Simulation summary

| Crystal | Symmetry | System | measured | Theory | Result |
|---|---|---|---|---|---|
| WP2 | No. 36 | - | - | revPBE | density of states within about 0.2 eV of the Fermi level 0.180 states/eV per atom |
| Ge2N2O | No. 36 | - | volume 13.68 Å³/atom (diffraction) | PBEsol | volume 13.9 Å³ per atom |
| Bi2Te2Se | No. 166 | two-dimensional (2D) nanosheet, 1 layer | - | PBE0@PBE | electron affinity 4.05 eV |
| Cr3Si-type Nb3Si | - | neutral Si vacancy, 32-atom cell | - | PBE | mean outward shift of the defect site's first shell of neighbours 0.041 Å; largest shift of a host atom 0.044 Å |